{"compound": "T2-MgAl₂C₂", "expt.": "a = 3.377, c = 5.817 Å (298 K, diffraction)", "method": "PBEsol", "unit-cell edge length a [Å]": 3.375, "lattice parameter c [Å]": 5.772}
{"compound": "SnGe3Si2N8", "space_group": "Imm2", "system": "B substituting for Si, 1 in 4", "method": "PBEsol", "unit-cell edge length a [Å]": 5.834, "lattice parameter b [Å]": 5.856, "lattice parameter c [Å]": 8.198, "mean dopant–neighbour distance over the 6 closest atoms [Å]": 2.040, "lattice volume change on a per-atom basis [%]": 0.780}
{"compound": "MgS (magnesium sulfide)", "space_group": "P4₂/mnm", "expt.": "MgS (Fm-3m): density 2.68 g/cm³ (pycnometry)", "method": "LDA", "unit-cell edge length a [Å]": 6.732, "lattice parameter c [Å]": 4.036, "D_calc [g/cm3]": 2.047, "mean distance to the closest neighbouring atom [Å]": 2.405, "average nearest-neighbor distance around S (CN = 4) [Å]": 2.424}
{"compound": "chalcopyrite AgGaTe₂", "system": "Al replacing Ga (AlGa), sublattice concentration 1/8", "method": "r2SCAN", "unit-cell edge length a [Å]": 6.365, "lattice parameter c [Å]": 12.11, "mean dopant–neighbour distance over the 4 closest atoms [Å]": 2.635, "lattice volume change on a per-atom basis [%]": 0.039}